(11-20) rhombohedral AlAg surface (space group R-3m, no. 166), 5.9 Å film | PBE | mean distance to the nearest neighbour 2.666 Å | distance between the film's outermost nuclei 4.343 Å | shortest distance between two atoms 2.638 Å
monoclinic ordered TiCl1.5I1.5 (space group Pm, no. 6) | HSEsol | largest spin moment on one atom 0.000 μB
Ti2CN (space group R-3m), (11-20) surface, 7.5 Å film | LDA (remark: doubtful: it includes the strain energy of another functional's geometry) | surface energy 3.79 J/m²
rhombohedral ordered In1.5Al0.5O3 (space group R3, no. 146) | HSE06 | theoretical widest gap near the Fermi level 3.373 eV | theoretical gap between filled and empty levels 3.373 eV
PdNiSi2 (space group P21/m), (010) surface, 8.4 Å film | MACE-MPA-0 (machine-learned potential) | surface energy 1.58 J/m²
MgSn3O4 (space group Pmm2), sheet, 2 layers | PBE+D3(BJ) (remark: doubtful) | ionization energy 4.76 eV
(100) tetragonal Al4CuRh surface (space group I422, no. 97), 12.0 Å film | PBE | work function 4.37 eV
(100) tetragonal Ni2YSi2 surface (space group I4/mmm, no. 139), 6.0 Å film | SevenNet-0 (machine-learned potential) | surface energy 1.41 J/m²
Al (space group Fm-3m) | SCAN | density of states within about 0.2 eV of the Fermi level 0.372 states/eV per atom | mean Fermi velocity 15.19 10⁵ m/s
orthorhombic HCu2PO5 (space group Pnnm, no. 58), Cl_O center (site 2 of 4), 1 in 20 | PBE (remark: doubtful: the moment doesn't fit the electron count, so bands are partly filled on this k-mesh) | theoretical widest gap near the Fermi level 1.994 eV | theoretical gap between filled and empty levels 0.000 eV; vs measured: undoped HCu2PO5 (Pnnm): band gap = 3.43 eV (powder, diffuse reflectance)
Cd2ZnTe3 (space group P3m1), (11-20) surface, 6.9 Å film | SevenNet-l3i5+D3(BJ) (machine-learned potential) | surface energy 0.37 J/m²
Zn6S5Se (space group Cm), neutral Se-on-S antisite (site 2 of 5), 24-atom cell, from the pure elements | PET-MAD-S 1.6 (machine-learned potential) | formation energy 0.35 eV